AgAl (P2/m), Zn substituting for Ag (next to 10 Ag and 2 Al), 1 in 16 by GGA-PBE => ΔE_sub 0.09 eV
ordered Mo₀.₅W₀.₅Te₂ (C2/m, #12), ultrathin sheet, N = 4 layers by rVV10 => cleavage energy E_cl 0.47 J m⁻²
Sn2ZrGeSi4O16 (Fmmm) by MACE-MPA-0 (machine-learned potential) => mean atomic volume 10.1 Å3/atom
Mo₃ReS₈ (Pmm2, #25), bromine dopant on a sulfur site (site 1 of 4), 6.25% Br doping by PBE+D3(BJ) => unit-cell parameter a 3.136 angstrom, b 12.18 angstrom, c-axis lattice parameter 5.460 angstrom, ⟨d_NN⟩ (dopant site, 3-fold coordination) 2.619 angstrom, per-atom volume change ΔV/V_0 1.192 %
GaAlAsSb (P3m1), neutral As-on-Sb antisite, 36-atom cell by TPSS => calculated largest gap near E_F 0.577 eV, calculated highest occupied to lowest unoccupied eigenvalue gap 0.577 eV
2H-VS2 (P63/mmc), sheet, 4 layers by LDA => net spin moment 0.00 μB per atom
CaCN2 (R-3m) by GGA-PBE => mean atomic volume 14.8 Å3/atom; vs experimental value: volume 14.54 Å³/atom (diffraction)
Hf₂Zr₂CN₃(112̄0) slab (R3m, #160), thickness t = 6.4 Å by PET-OMat-S (machine-learned potential) => E_surf 2.54 J m⁻²
3R-MoSSe (R3m, #160), ultrathin sheet, N = 4 layers by PBE+D3(BJ) => cleavage energy E_cl 0.66 J m⁻²
InGaAlAs₃(010) slab (Imm2, #44), thickness t = 6.2 Å by PBE0@PBE => calculated band gap 1.60 eV
Pt4SiGe (Cmmm), neutral Ge vacancy, 24-atom cell, from the pure elements by PET-OMat-S (machine-learned potential) => defect formation energy 1.83 eV
ordered Ge₀.₂₅Si₀.₇₅ (Pm, #6), indium dopant on a germanium site (site 1 of 3), sublattice concentration 1/6 by GGA-PBEsol => unit-cell parameter a 6.786 angstrom, b 3.886 angstrom, c-axis lattice parameter 9.622 angstrom, ⟨d_NN⟩ (dopant site, 4-fold coordination) 2.528 angstrom, per-atom volume change ΔV/V_0 1.827 %
CuSnO2 (P4mm), sheet, 5 layers by LDA+U => calculated band gap 0.00 eV
nickel monosilicide, (001)-oriented slab, approx. thickness 11 Å, Pt instead of the outermost Ni by GGA-PBEsol => D(E) averaged from about 0.2 eV below to about 0.2 eV above E_F 0.325 states/eV per atom
magnesium titanate, (0001)-oriented slab, approx. thickness 9 Å, Sr instead of the outermost Mg by r2SCAN+rVV10 => electron affinity χ 0.41 eV
orthorhombic OsB2 (Pmmn), (100) surface, 8.7 Å film by GGA-PBE => E_surf 2.40 J m⁻²
Pb2SeS (P4/mmm) by MACE-MPA-0 (machine-learned potential) => incompressibility 47 GPa
ordered Hf₀.₅Zr₀.₅N(010) slab (C2/m, #12), thickness t = 8.0 Å by GGA-PBE (remark: doubtful: it includes the strain energy of another functional's geometry) => E_surf 2.77 J m⁻²
ordered PbS₀.₈Se₀.₂(100) slab (C2/m, #12), thickness t = 12.3 Å by r²SCAN => ionization potential (IP) 4.97 eV
KCu4Se3 (P4/mmm), neutral K vacancy, 32-atom cell, from the pure elements by r²SCAN => defect formation energy 2.51 eV
Ti₂Ni₂GeSi (P2₁/m, #11) by PET-OMat-S (machine-learned potential) => enthalpy of formation -0.74 eV/atom
β-H₂CdO₂, aluminum dopant on a cadmium site, (0001) biaxial strain ε_∥ = +1% (ordered-cell indexing), 1 of 6 sublattice sites by SCAN (remark: doubtful: it includes the strain energy of another functional's geometry) => ΔE_sub -2.62 eV
alpha-Sn (Fd-3m), (110) surface, 18.8 Å film, hydrogen-capped by WC => work function Φ 4.40 eV
MnP-type iron monophosphide, neutral carbon in an interstitial position, 32-atom supercell, Fe-rich conditions by MACE-MPA-0 (machine-learned potential) => defect formation energy 3.00 eV